As measured, TaAgCs2S4 (Fddd) has a = 5.976, b = 14.098, c = 24.61 Å (diffraction, on the paper's own axes). GGA-PBEsol gives TaAgCs2S4 in Fddd a lattice constant a of 5.876 Å, a lattice constant b of 14.07 Å, a lattice constant c of 24.40 Å, a density of 4.496 g/cm³, a mean distance to the nearest neighbour of 2.627 Å and a mean distance from Ag to its 4 nearest neighbours of 2.516 Å.